Computed values

Calculations on silane (space group No. 217) with rVV10 yield a calculated bandgap of 6.51 eV.
Calculations on Mg₃Hg₃Se₅Te (space group No. 156) with DFT (PBEsol) yield a bulk modulus K of 47 GPa.
With DFT (PBEsol), we obtain for CuAgHgSnTe4 (space group I-4) (+0.75% biaxial strain in the (001) plane) a strain energy per atom of 0.579 meV per atom and a mean in-plane stress (negative in compression) of 0.541 GPa.
Calculations on ZrMn₂ (space group No. 227) with MS2 yield a volume of 14.2 Å^3/atom.
Calculations on ZnGa2Po4 (space group Fmm2) with PET-MAD-S 1.6 (machine-learned potential) yield a volume of 32.9 Å^3/atom.
Calculations on CsKInBi (space group No. 160) (at 0.5 gigapascals) with hybrid DFT (HSE06) yield a volume strain ε_V of -4.580 %.
Calculations on C₁₀H₁₂N₂Se₄ (space group No. 2) with HSE06+D3(BJ) (remark: doubtful: it includes the strain energy of another functional's geometry) yield an E_form of 0.01 eV atom⁻¹.
With DFT (PBEsol), we obtain for Sr₂IrPtGa₄ (space group No. 38) (under biaxial strain of +0.75% in the (001) plane) a volume of 21.3 Å^3/atom.
With DFT (PBEsol), we obtain for SrTaNO₂ (space group No. 26) (remark: doubtful: two programs disagree under PBEsol) a R(589 nm) of 23.57 % and a k at 193 nm of 1.193.
With PET-OMat-S (machine-learned potential), we obtain for BaAg2GeS3Se (space group P21) (-3% biaxial strain in the (100) plane) a volume of 25.2 Å^3/atom.
Calculations on C₂₆H₈Br₂F₁₄N₂O₄ (space group No. 2) (at 0.5 gigapascals) with r²SCAN+rVV10 (remark: doubtful) yield a directionally averaged hole effective mass (harmonic mean) of 4.823 m_e.
Calculations on K2PtBr6 (space group P4/mnc) (+0.75% biaxial strain in the (001) plane) with DFT (PBEsol) yield a volume of 29.9 Å^3/atom. In the lab, unstrained K2PtBr6 (Fm-3m) shows a volume of 30.80 Å³/atom (diffraction).
Calculations on SbBiTe₃ (space group No. 12) with HSE06+D3(BJ) yield a calculated min. direct gap of 0.669 eV.
With HSE06+BSE, we obtain for Li₃BrI₂ (space group No. 44) a 589 nm refractive index with excitonic contributions included of 2.000.
With DFT (PBEsol), we obtain for PbZrTi₂O₇ (space group No. 11) (at the lattice parameters of PbHf₂ZrO₇) a directionally averaged hole effective mass (harmonic mean) of 2.044 m_e.
Calculations on ZrS2I2 (space group P-1) (+1% biaxial strain in the (001) plane) with SevenNet-0+D3(BJ) (machine-learned potential) yield a volume of 29.1 Å^3/atom.
With DFT (r2SCAN), we obtain for CsCrSO6 (space group P312) an electron effective mass of 2.07 m_e.
Calculations on Mg₄ZnCdSe₆ (space group No. 5) with MACE-MPA-0 (machine-learned potential) yield an arithmetic mean of the Voigt and Reuss shear moduli of 35.56 GPa, a modulus of elasticity (Hill average) of 89.68 GPa, a Poisson's ratio (Hill) of 0.261, a longitudinal wave speed c_L in a polycrystal of 4.734 km/s, a polycrystalline shear wave velocity of 2.693 km/s and an elastic Debye temperature θ_D of 322.4 K.
Calculations on BaPtP6 (space group C2/m) with DFT (r2SCAN) (remark: doubtful) yield a lattice parameter a of 8.434 Å and a c-axis length of 6.285 Å.
Calculations on W₂NiPt (space group No. 47) with DFT (r2SCAN) yield a polycrystalline shear wave velocity of 2.330 km/s and an elastic Debye temperature θ_D of 321.2 K.
With DFT (r2SCAN), we obtain for TlAgCdS₂ (space group No. 13) (at the lattice parameters of KAgCdS₂) an electron effective mass of 0.39 m_e.
With hybrid DFT (HSE06), we obtain for red lead (space group No. 55) (under biaxial strain of +1% in the (001) plane) a calculated min. direct gap of 2.671 eV, a directionally averaged hole effective mass (harmonic mean) of 0.723 m_e, a strain energy per atom of 0.697 meV per atom and a mean in-plane stress (negative in compression) of 0.633 GPa.
Calculations on Ba2HfNbO6 (space group Fm-3m) with hybrid DFT (HSE06) yield a calculated bandgap of 0.00 eV.
With hybrid DFT (HSE06), we obtain for BaCaPb₄ (space group No. 62) (under biaxial strain of +3% in the (010) plane) a volume of 35.3 Å^3/atom.